Computed values

compound & symmetry & system & functional & remark & result & measured \\
\hline
PbLi$_{2}$GeS$_{4}$ & I$\bar{4}$2m & V$_\text{Pb}^{×}$, supercell of 32 atoms & HSE06 & doubtful: the moment doesn't fit the electron count, so bands are partly filled on this k-mesh & calculated largest energy gap near the Fermi level 2.595 eV; calculated energy gap between occupied and unoccupied states 0.000 eV; net μ$_{spin}$ per cell 0.750 μ_B; maximum atom-resolved spin moment 0.085 μ_B & undoped PbLi2GeS4 (I-42m): band gap = 2.41 eV \\
TiNiGe & Pnma & (100) surface, 12.4 Å film & PW91 & - & calculated VBM–CBM gap 0.00 eV & - \\